TaOI2Br in Cm, light: lamp, lifetime: 1, gap: HSE06, bands: semilocal
functional: a photovoltaic cell's simulation (drift-diffusion, with HSE06's gap and AMSET on r2SCAN's bands)
light-to-electricity conversion efficiency under the lamp: 8 %
open-circuit photovoltage under lamp light: 0.80 V
short-circuit current density J_sc normalized to lamp irradiance: 135 mA/W
fill factor under lamp illumination: 75 %

monoclinic SrNbVO6 in P21/c
functional: DFT (r2SCAN)
volume per atom: 14.0 Å³/atom

AlCr2TiN4 in R-3m
functional: DFT (r2SCAN)
volume per atom: 8.9 Å³/atom

cubic Ti2MnCu in Fm-3m
functional: DFT (r2SCAN)
mass density: 6.57 g/cm^3
E_compound − E_competing phases: 73 meV/atom
E_coh per atom: 4.19 eV per atom
DOS at E_F: 0.88 per eV per atom

TaMn in P4/nmm
functional: r2SCAN+DMFT at 600 K with a fixed double counting, paramagnetic
band gap of the paramagnetic state from DMFT: 0.0 eV
maximum DMFT instantaneous local moment √⟨m_z²⟩: 2.08 μB
maximum persistent local moment μ_loc (one Cartesian component, paramagnetic DMFT): 0.69 μB

tetragonal Co3Pt in P4/mmm
functional: DFT (r2SCAN)
max. atomic moment: 2.11 μB
saturation magnetization: 1.48 T
magnitude of the spin polarisation of the Fermi-level density of states: 64 %
energy gain of the FM state over the most stable alternative spin configuration: 20 meV per magnetic atom
experiment: Co3Pt (phase not stated): saturation magnetisation 1.382 T (chemically ordered)

orthorhombic ZnAuF3 in Pca21
functional: r2SCAN+rVV10
net magnetic moment μ: 0.00 μB per atom

Mn2CoSi3 in P21
functional: DFT (r2SCAN)
mass density: 6.15 g/cm^3
E_compound − E_competing phases: 26 meV/atom
E_coh per atom: 4.57 eV per atom
DOS at E_F: 0.27 per eV per atom

rhombohedral CuScO2
functional: r2SCAN+U+rVV10
net magnetic moment μ: 0.00 μB per atom

cubic VMo in Fd-3m, (211) face
functional: DFT (r2SCAN)
E_surf: 3.18 J m⁻²

hexagonal WCo6Si in P-6m2
functional: DFT (r2SCAN)
mass density: 10.65 g/cm^3
E_compound − E_competing phases: 195 meV/atom
E_coh per atom: 5.05 eV per atom
DOS at E_F: 0.49 per eV per atom

orthorhombic PaReN3 in Pnma
functional: DFT (r2SCAN)
max. atomic moment: 0.51 μB
saturation magnetization: 0.00 T
magnitude of the spin polarisation of the Fermi-level density of states: 0.00 %
energy gain of the FM state over the most stable alternative spin configuration: -30.5 meV per magnetic atom

monoclinic Nb2Se in C2/m
functional: DFT (r2SCAN)
enthalpy of formation: -0.62 eV per atom

monoclinic Cs4ON10 in C2
functional: r2SCAN+rVV10
mass density: 3.56 g/cm^3
E_compound − E_competing phases: 32 meV/atom
E_coh per atom: 3.95 eV per atom

tetragonal Fe5AlB2 in I4/mcm, (102) face
functional: DFT (r2SCAN)
vacuum work function: 4.53 eV

SrZrO3 in Imma
functional: diffusion Monte Carlo on cohesion (with LDA's fixed nodes, against r2SCAN)
cohesive energy correction ΔE_coh from diffusion quantum Monte Carlo: -0.05 eV per atom

ZrSe2S in Pnma
functional: hybrid DFT (HSE06)
calculated band gap: 1.32 eV

orthorhombic Ba8MgCdSc2Ru2Mo2O24 in Pmm2
functional: r2SCAN+U+rVV10
spin-spiral energy gain over the lowest collinear state: 1.3 meV per magnetic atom
magnitude of the spin-spiral wave vector q: 152 ° per nm
spin-spiral wavelength λ: 24 Å
canting angle from collinear alignment of the spin spiral's closest spins that rotate relative to each other: 87 °

orthorhombic TiMoPt2 in Cmcm
functional: DFT (r2SCAN)
volume per atom: 15.2 Å³/atom

orthorhombic Cu2CoScO5 in Pna21
functional: r2SCAN+U
calculated band gap: 0.63 eV

orthorhombic Rh2PdSi3 in P212121
functional: DFT (r2SCAN)
enthalpy of formation: -0.77 eV per atom

Ca2PbSnTeSe3 in Pmmm
functional: r2SCAN+rVV10
enthalpy of formation: -1.33 eV per atom

matlockite-type PrOCl
functional: r2SCAN+rVV10
remark: 4f moments left out
net magnetic moment μ: 0.00 μB per atom

trigonal Ti5Mn4 in P-31m, double counting: fixed, bands: pbesol, kelvin: 600
functional: PBEsol+DMFT at 600 K with a fixed double counting, paramagnetic
band gap of the paramagnetic state from DMFT: 0.0 eV
mass renormalisation factor within DMFT: 1.33
Sommerfeld parameter γ per f.u. in dynamical mean-field theory (DMFT): 30.2 mJ/(mol K²)
maximum persistent local moment μ_loc (one Cartesian component, paramagnetic DMFT): 0.41 μB
maximum DMFT instantaneous local moment √⟨m_z²⟩: 1.96 μB

rhombohedral V3MoO6 in R3
functional: DFT (HSE06)
HSE06 starting-point band gap for G0W0: 1.95 eV

hexagonal Ti12MnAl3 in P-6m2
functional: DFT (r2SCAN)
mass density: 4.45 g/cm^3
E_compound − E_competing phases: 29 meV/atom
E_coh per atom: 4.60 eV per atom
DOS at E_F: 0.62 per eV per atom

hexagonal CsAu in P63/mmc
functional: DFT (r2SCAN)
volume per atom: 40.4 Å³/atom
experiment: CsAu (Pm-3m): volume 38.60 Å³/atom (293 K, diffraction)

orthorhombic Sc3MnC4 in Immm
functional: DFT (PBEsol)
modulus of rigidity (G): 135 GPa
E: 326 GPa

rhombohedral AlVO3 in R3c, transition: Curie
functional: HSE06 fit to orders
MFA Curie temperature from a fit to magnetic orderings calculated with HSE06: 65 K
HSE06 Weiss constant from a fit to ordered spin states: 65 K
magnon band width W_mag (HSE06 fit to spin configurations): 38 meV
spin stiffness D (HSE06, fit to magnetic orderings): 29 meV Å²

BaLa5Ir3 in C2/m
functional: DFT (r2SCAN)
remark: the magnetic order is undecided
max. atomic moment: 0.17 μB
saturation magnetization: 0.01 T
magnitude of the spin polarisation of the Fermi-level density of states: 0.00 %

trigonal Ca2MgO3 in P-3m1
functional: DFT (r2SCAN)
calculated minimum direct band gap: 5.18 eV

orthorhombic Sc2SnS4 in Cmc21
functional: the learned potential PET-MAD, at its own relaxed structure and not DFT's
V_0 (MLIP-relaxed structure): 21.53 Å³/atom
MLIP formation energy (MLIP-relaxed structures): -1.685 eV per atom
formation energy with respect to competing phases, with relaxations and energies from the same ML interatomic potential: 26 meV/atom